Within HSE06, WZ indium monoarsenide (-0.8% [0001] uniaxial strain) is found to have a volume of 28 Å³ per atom. As measured, unstrained InAs (F-43m) has a volume of 27.79 Å³/atom (diffraction).
Within r2SCAN+D3(BJ), In4Se3S (R3m) is found to have a lattice constant a of 3.985 Å, a lattice constant c of 50.14 Å, a density of 5.261 g/cm³, a mean distance to the nearest neighbour of 2.613 Å, a shortest distance from Se to its first shell of neighbours of 2.633 Å and a longest distance from Se to its first shell of neighbours of 2.635 Å.
Within GAM, 3C-SiC (F-43m) is found to have a volume of 10 Å³ per atom. In experiments on SiC (F-43m), the volume is 10.35 Å³/atom (diffraction).
Cr3N2 (R-3m) was studied in PBEsol (remark: doubtful), where its elastic constant C13 equals 138.7 GPa, its elastic constant C33 equals 393.3 GPa, its elastic constant C44 equals 49.14 GPa, its largest spin moment on one atom equals 1.817 μB, its Poisson's ratio (Hill average) equals 0.325 and its longitudinal speed of sound in a polycrystal equals 6.690 km/s.
InSeI (C2/m) was studied in LDA (remark: doubtful: it relaxed to a cell whose proportions differ from the given one's by over 8%), where its bulk modulus equals 21 GPa.
Within r2SCAN, dihafnium sulfide (P6_3/mmc) (+1.2% [11-20] uniaxial strain) is found to have a calculated band gap of 0.0 eV.
GeSi7 (R3) was studied in GFN1-xTB (tight binding), where its density of states within about 0.2 eV of the Fermi level equals 0.118 states/eV per atom.
Within r2SCAN, Cu8Ga (I4/mmm) (in the Pd8Ga lattice) is found to have a mean distance to the nearest neighbour of 2.706 Å and a mean distance from the Cu site to its 12 nearest neighbours of 2.750 Å.
Within HSE06, wurtzite indium monophosphide (+0.75% [1-100] uniaxial strain) is found to have a calculated smallest direct gap of 1.436 eV, an energy relative to the unstrained cell of 0.387 meV/atom and a uniaxial stress, positive in tension of 0.715 GPa. Experiment gives InP (P63mc) a band gap of 1.42 eV (nanostructure, 300 K, photoluminescence).
CdZn3Se4 (Pm) was studied in PBEsol+D3(BJ), where its calculated band gap equals 1.2 eV. As measured, CdZn3Se4 (alloy, F-43m) has a band gap of 2.46 eV (film, 15 K, photoluminescence).
Within HSE06, InGa5BAs7 (R3m) (+3% [0001] uniaxial strain) is found to have an energy relative to the unstrained cell of 9.204 meV/atom and a uniaxial stress, positive in tension of 4.399 GPa.
In4BAs5 (Imm2) was studied in SevenNet-l3i5 (machine-learned potential), where its lowest optical phonon at the zone centre (negative if imaginary) equals 44.06 cm⁻¹.
Sn6Si3Ge (R3m) (+1% [11-20] uniaxial strain) was studied in r2SCAN+rVV10+SOC, where its volume equals 29 Å³ per atom.
Within PBEsol, TaVAl (Imma) is found to have a bulk modulus of 184 GPa.
Within r2SCAN, Al3P2As (P-4m2) (at 1 GPa) is found to have a volume of 21 Å³ per atom.
KAgZn3O4 (Cm) was studied in DD-RSH-CAM, where its calculated smallest direct gap equals 2.996 eV.
Within r2SCAN+rVV10, D0a NbNi3 (+2% [010] uniaxial strain) is found to have a density of states within about 0.2 eV of the Fermi level of 0.644 states/eV per atom, an energy relative to the unstrained cell of 4.336 meV/atom and a uniaxial stress, positive in tension of 5.664 GPa.
Within r2SCAN-L, BeZn2SeTe2 (Imm2) is found to have a volume of 24 Å³ per atom.
As2CuO4 (P4/ncc) was studied in SevenNet-0 (machine-learned potential) (remark: not the ground state), where its energy of formation equals -1.0 eV per atom.
Within r2SCAN, SnPb5Si2 (I-4) is found to have a volume of 35 Å³ per atom.
Within r2SCAN, Ti3Mo4 (R3m) is found to have a volume of 16 Å³ per atom.
Within r2SCAN, Ga4AlSb5 (Imm2) (under +2.25% shear between [001] and [010]) is found to have a lowest optical phonon at the zone centre (negative if imaginary) of 49.95 cm⁻¹.
Be2GeTiP4 (I-4) was studied in HSE06, where its calculated smallest direct gap equals 1.819 eV.
Within r2SCAN, γ-TaNO (-1.5% [001] uniaxial strain) is found to have a longest distance from Ta to its first shell of neighbours of 2.331 Å and a mean transverse strain of 0.477 %.